B1 NbC was studied in vdW-DF3-opt2 (remark: without LO-TO splitting), where its highest Γ-point phonon frequency equals 532 cm⁻¹. As measured, it has a zone-centre TO phonon of 17 THz (zone-centre optical mode, TO and LO not distinguished).

Within MS2, rutile ZnF2 (No. 136) (remark: without LO-TO splitting) is found to have a highest Γ-point phonon frequency of 510 cm⁻¹. In the lab, it shows a highest zone-centre phonon of 522 cm⁻¹ (polarized Raman scattering at room temperature).

Within optB86b-vdW, xenotime ErPO4 (remark: without LO-TO splitting) is found to have a highest Γ-point phonon frequency of 1033 cm⁻¹. As measured, it has a highest zone-centre phonon of 1060 cm⁻¹ (single crystal, 295 K, polarised Raman scattering).

CsCl-type TlI was studied in HSE06+D3 (remark: without LO-TO splitting), where its highest Γ-point phonon frequency equals 39 cm⁻¹. When it is measured, the zone-centre TO phonon is 52 cm⁻¹ (CsCl type).

Within revTPSS, orthorhombic K2SO4 (remark: without LO-TO splitting) is found to have a highest Γ-point phonon frequency of 1133 cm⁻¹. As measured, it has a highest zone-centre phonon of 1146 cm⁻¹ (powder, Raman).

Within AM05, PbF2 (No. 225) (remark: without LO-TO splitting) is found to have a highest Γ-point phonon frequency of 242 cm⁻¹. In experiments on it, the highest zone-centre phonon is 257 cm⁻¹ (300 K, Raman scattering).

AgAuTe4 (No. 13) was studied in PBE+D3 (remark: without LO-TO splitting), where its highest Γ-point phonon frequency equals 167 cm⁻¹. Measurements on it find a highest zone-centre phonon of 158 cm⁻¹ (300 K, polarized Raman).

Within rev-vdW-DF2, cubic BaF2 (No. 225) (remark: without LO-TO splitting) is found to have a highest Γ-point phonon frequency of 242 cm⁻¹. In experiments on it, the highest zone-centre phonon is 240.9 cm⁻¹ (fluorite, single crystal, 300 K, Raman spectroscopy).

Cs2HfF6 (No. 164) was studied in r2SCAN+rVV10 (remark: without LO-TO splitting), where its highest Γ-point phonon frequency equals 586 cm⁻¹.

Within PET-OMat, harmonic, on a structure that the potential relaxed and DFT didn't, spinel ZnGa2O4 (Fd-3m) (remark: without LO-TO splitting) is found to have a highest Γ-point phonon frequency of 660 cm⁻¹. Measurements on it find a highest zone-centre phonon of 706 cm⁻¹ (powder, Raman).

ZnSe was studied in r2SCAN+D4 (remark: without LO-TO splitting), where its highest Γ-point phonon frequency equals 208 cm⁻¹. As measured, ZnSe (F-43m) has a highest zone-centre phonon of 207 cm⁻¹ (zincblende, Raman scattering).

monoclinic Ga2S3 was studied in rev-vdW-DF2 (remark: without LO-TO splitting), where its highest Γ-point phonon frequency equals 382 cm⁻¹. In the lab, it shows a highest zone-centre phonon of 411 cm⁻¹ (powder, infrared spectroscopy).

Within PET-MAD, harmonic, on a structure that the potential relaxed and DFT didn't, Li2ZrF6 (P-31m) (remark: without LO-TO splitting) is found to have a highest Γ-point phonon frequency of 573 cm⁻¹.

Within DFT-PBE, CaO (remark: without LO-TO splitting) is found to have a highest Γ-point phonon frequency of 255 cm⁻¹. Experimentally, CaO (Fm-3m) has a highest zone-centre phonon of 295 cm⁻¹ (infrared dielectric response).

C (Fd-3m) was studied in DFT-PBEsol (remark: without LO-TO splitting), where its highest Γ-point phonon frequency equals 1306 cm⁻¹. When it is measured, the highest zone-centre phonon is 1332 cm⁻¹ (diamond, single crystal, Raman).

CdCl2 (R-3m) was studied in PBE+D3 (remark: without LO-TO splitting), where its highest Γ-point phonon frequency equals 222 cm⁻¹.

Within PBE0, yttrium aluminum garnet (Y3Al5O12) (remark: without LO-TO splitting) is found to have a highest Γ-point phonon frequency of 871 cm⁻¹. Measurements on it find a highest zone-centre phonon of 857 cm⁻¹ (garnet, powder, 300 K, Raman spectroscopy).

anatase TiO2 was studied in RPBE (remark: without LO-TO splitting), where its highest Γ-point phonon frequency equals 581 cm⁻¹. Experiment gives it a highest zone-centre phonon of 639 cm⁻¹ (anatase, powder, Raman).

Within PBE+D3, Ca12Al14O33 (No. 82) (remark: without LO-TO splitting) is found to have a highest Γ-point phonon frequency of 909 cm⁻¹.

Within optB88-vdW, gamma-CuI (remark: without LO-TO splitting) is found to have a highest Γ-point phonon frequency of 125 cm⁻¹. In experiments on CuI (F-43m), the highest zone-centre phonon is 133 cm⁻¹ (single crystal, 80 K, Raman).

Within HSEsol, AlSb (remark: without LO-TO splitting) is found to have a highest Γ-point phonon frequency of 323 cm⁻¹. Measurements on it find a highest zone-centre phonon of 319 cm⁻¹ (infrared reststrahlen reflectivity).

Within AM05, orthorhombic WTe2 (remark: it relaxed far from the starting structure; without LO-TO splitting) is found to have a highest Γ-point phonon frequency of 245 cm⁻¹.

Within DFT (LDA), chalcopyrite CuGaS2 (No. 122) (remark: without LO-TO splitting) is found to have a highest Γ-point phonon frequency of 367 cm⁻¹. In the lab, CuGaS2 (I-42d) shows a highest zone-centre phonon of 372 cm⁻¹ (chalcopyrite, Raman spectroscopy).

beta-MnS (F-43m) was studied in PBE+D3 (remark: D3 may have made this false; without LO-TO splitting), where its highest Γ-point phonon frequency equals 310 cm⁻¹. In experiments on MnS (rock salt, Fm-3m), the highest zone-centre phonon is 185 cm⁻¹ (infrared reflectance).

Within PET-MAD, harmonic, on a structure that the potential relaxed and DFT didn't, delafossite CuGaO2 (remark: without LO-TO splitting) is found to have a highest Γ-point phonon frequency of 715 cm⁻¹. In the lab, CuGaO2 (R-3m) shows a highest zone-centre phonon of 729 cm⁻¹ (rhombohedral delafossite, Raman spectroscopy).

Within DFT-PBEsol, monoclinic LaVO4 (remark: without LO-TO splitting) is found to have a highest Γ-point phonon frequency of 885 cm⁻¹. Measurements on it find a highest zone-centre phonon of 882 cm⁻¹ (single crystal, polarized Raman).

Within BEEF-vdW, Ba3V2O8 (No. 166) (remark: without LO-TO splitting) is found to have a highest Γ-point phonon frequency of 832 cm⁻¹.

rock-salt TiN (Fm-3m) was studied in PET-OMAD, harmonic, on a structure that the potential relaxed and DFT didn't (remark: without LO-TO splitting), where its highest Γ-point phonon frequency equals 534 cm⁻¹.

spinel HgCr2S4 was studied in optB88-vdW (remark: without LO-TO splitting), where its highest Γ-point phonon frequency equals 370 cm⁻¹.

Nb2CAs MAX phase (No. 194) was studied in RPBE (remark: without LO-TO splitting), where its highest Γ-point phonon frequency equals 589 cm⁻¹.

Within BEEF-vdW, xenotime YPO4 (remark: without LO-TO splitting) is found to have a highest Γ-point phonon frequency of 1007 cm⁻¹. When it is measured, the highest zone-centre phonon is 1058 cm⁻¹ (Raman).

GaN was studied in DFT-HSE06 (remark: without LO-TO splitting), where its highest Γ-point phonon frequency equals 708 cm⁻¹. Measurements on it find a highest zone-centre phonon of 692 cm⁻¹ (300 K, inelastic x-ray scattering).